Calculated properties

When WP2 (tungsten phosphide) (space group Pa-3, cubic) is calculated with r²SCAN, the volume is 17.3 Å³/atom. When WP2 (Cmc21) is measured, the volume is 14.64 Å³/atom (diffraction). When Ca2FeNbO6 (calcium iron niobium oxide) (space group Amm2, orthorhombic) is calculated with GGA-PBE, the volume is 12.3 Å³/atom. When B2Ni6Pb5 (space group P-62m, hexagonal) is calculated with GGA-PBE, the volume is 16.7 Å³/atom. We ran PET-OMat-S (machine-learned potential) on β′-NbRu (at 3 GPa) and found that its volume is 15.9 Å³/atom. In the lab, NbRu (P4/mmm) at ambient pressure shows a volume of 15.88 Å³/atom (diffraction). When LiNaClBr (space group R3m) (-1.5% biaxial strain in the (0001) plane) is calculated with PET-OMat-S (machine-learned potential), the volume is 21.6 Å³/atom. We ran GGA-PBE on ordered PbSi0.5Ge1.5 (space group P3m1, trigonal) and found that its volume is 28.4 Å³/atom. When S2Se2SnV (space group P3m1, trigonal) (-1% biaxial strain in the (0001) plane) is calculated with PBE+D3(BJ), the volume is 21.1 Å³/atom. We ran GGA-PBE on BaMgBi2Sb2 (barium magnesium bismuth antimonide) (space group Cm, monoclinic) and found that its volume is 34.1 Å³/atom. When intermetallic EuAl4 (space group I4/mmm, tetragonal) is calculated with GGA-PBEsol, the volume is 20.4 Å³/atom. When ordered KTa0.5Nb0.5O3 (space group P4/mmm, tetragonal) is calculated with r²SCAN, the volume is 12.7 Å³/atom. When ordered Hg0.5Zn0.5Te (space group P-4m2, tetragonal) is calculated with Stillinger-Weber (force field), the volume is 30.9 Å³/atom. We ran r²SCAN on SbSe3 (space group P4/mmm, tetragonal) and found that its volume is 24.3 Å³/atom.